wurtzite BeO (space group P63mc), +0.8% uniaxial strain along [0001] by Tersoff (force field) -> E(ε) − E(0) 0.714 meV per atom, uniaxial stress σ (positive in tension) 3.845 GPa
ordered Al0.5InGa0.5O3 (space group R3, rhombohedral) by MACE-MPA-0+D3(BJ) (machine-learned potential) (remark: without LO-TO splitting) -> highest-frequency Γ mode without LO–TO splitting 650 cm^-1
Sb2S3, two-dimensional (2D) nanosheet by HSE06@PBE -> IP 5.68 eV
zirconium hafnium carbide ZrHf5C6 (space group C2/m, monoclinic) by PW91 -> formation energy per atom -1.04 eV/atom
intermetallic MnCo3 (space group P4/mmm, tetragonal) by PBEsol -> volume 11.0 Å³/atom
magnesium vanadium nitride Mg4VN4 (space group P-43m, cubic) by MACE-MPA-0 (machine-learned potential) -> bulk modulus K 128 GPa
CoPtSi4 (space group I41/amd) by PW91 (remark: doubtful: it includes the strain energy of another functional's geometry) -> formation energy per atom -0.42 eV/atom
molybdenum telluride MoTe2, two-dimensional (2D) nanosheet, biaxial in-plane strain ε = -0.5% by LDA (remark: without LO-TO splitting) -> highest-frequency Γ mode without LO–TO splitting 300 cm^-1
SiC (space group P63/mmc, hexagonal), [11-20] axis strained by +2%, remaining dimensions unchanged by CHGNet 0.3.0 (machine-learned potential) (remark: without LO-TO splitting) -> highest-frequency Γ mode without LO–TO splitting 666 cm^-1; vs experimental value: unstrained SiC (3-layer polytype, F-43m): highest zone-centre phonon 795 cm⁻¹ (Raman)
α-NiS, initial structure: P-3m1 by PBEsol -> D(E) averaged from about 0.2 eV below to about 0.2 eV above EF 0.661 states/eV per atom, average vF 3.347 10⁵ m/s
Ga3InN4 (space group P-43m) by GFN1-xTB (tight binding) -> empirically estimated Vickers hardness 6.829 GPa, vL (polycrystal) 5.184 km/s, transverse sound velocity vt of the polycrystalline aggregate 2.814 km/s, elastic Debye temperature θD 389.6 K
chalcopyrite ZnSnAs2 by PBEsol -> volumetric mass density 5.525 g/cm3, average distance from each atom to its closest neighbor 2.495 Å, a-axis length 5.846 Å, cell parameter along the c axis 11.75 Å, average distance from the Sn site to its 4 nearest neighbors 2.625 Å; vs experimental value: density 5.534 g/cm³ (chalcopyrite, X-ray), a = 5.85, c = 11.7 Å
BaSrRuTiO6 (space group P4/nmm, tetragonal) by LDA -> magnetization M 0.04 Bohr magnetons per atom
Sb (space group Fm-3m, cubic) by PBE+D3(BJ) -> volume 26.0 Å³/atom; vs experimental value: volume 24.49 Å³/atom (diffraction)
intermetallic NbMo4 (space group Fmmm, orthorhombic) by PBE -> D(E) averaged from about 0.2 eV below to about 0.2 eV above EF 0.545 states/eV per atom
ordered Sn0.5Ge0.5 (space group I-4m2, tetragonal) by LDA -> D(E) averaged from about 0.2 eV below to about 0.2 eV above EF 0.412 states/eV per atom, average vF 12.97 10⁵ m/s
TaMoN2 (space group P-6) by PET-OMat-S (machine-learned potential) -> volume 11.2 Å³/atom
sodium molybdenum carbide NaMoC3 (space group Pm-3m, cubic) by LDA -> D(E) averaged from about 0.2 eV below to about 0.2 eV above EF 0.687 states/eV per atom, C11 387.3 GPa, C12 29.98 GPa, C44 -2.32 GPa
GaAlNP (space group Cm, monoclinic), under biaxial strain of -0.8% in the (001) plane by MACE-MPA-0 (machine-learned potential) -> volume 15.2 Å³/atom
AsTaTe4 (space group Cmmm, orthorhombic), under 0.5 GPa pressure by PBE+SOC -> D(E) averaged from about 0.2 eV below to about 0.2 eV above EF 0.445 states/eV per atom
Ge3C (space group P3m1, trigonal) by GFN1-xTB (tight binding) -> bulk modulus K 94 GPa
ZrAg3B2 (space group P6/mmm) by PET-OMat-S (machine-learned potential) -> volume 14.7 Å³/atom
AlBN2 (space group Pmm2, orthorhombic) by TPSS -> electron effective mass m* 0.47 mₑ
intermetallic Pt3In7 (space group Im-3m, cubic) by SevenNet-0 (machine-learned potential) -> formation energy per atom -0.44 eV/atom
ZrSiO4 (space group F-43m, cubic) by PBE -> electron effective mass m* 0.67 mₑ
hexagonal La2O2S (space group P-3m1), -0.75% biaxial strain in the (0001) plane by RPBE (remark: without LO-TO splitting) -> highest-frequency Γ mode without LO–TO splitting 386 cm^-1
cubic double perovskite Sr2MnMoO6 (space group Fm-3m) by PBEsol+U -> magnetization M 0.50 Bohr magnetons per atom
ordered CdTe0.75Se0.25 (space group P-43m, cubic) by LDA (remark: without LO-TO splitting) -> highest-frequency Γ mode without LO–TO splitting 175 cm^-1
ordered Sn0.25Si0.75O2 (space group C2, monoclinic) by revPBE+D3(BJ) -> directionally averaged hole effective mass (harmonic mean) 3.552 mₑ
A-type La2O3 by GW (G0W0@PBE) -> computed VBM–CBM gap 5.40 eV; vs experimental value: band gap 5.4 eV
ordered GeZr0.5Ti0.5O4 (space group P2, monoclinic), under biaxial strain of -1.5% in the (001) plane by r2SCAN -> a-axis length 5.288 Å, lattice constant b 5.307 Å, cell parameter along the c axis 5.593 Å, volumetric mass density 4.946 g/cm3, average distance from each atom to its closest neighbor 1.883 Å, d_min(Ge–first shell) 1.842 Å
yttrium zinc gallium carbide Y6ZnGaC2 (space group Fm-3m, cubic) by rev-vdW-DF2 -> D(E) averaged from about 0.2 eV below to about 0.2 eV above EF 1.168 states/eV per atom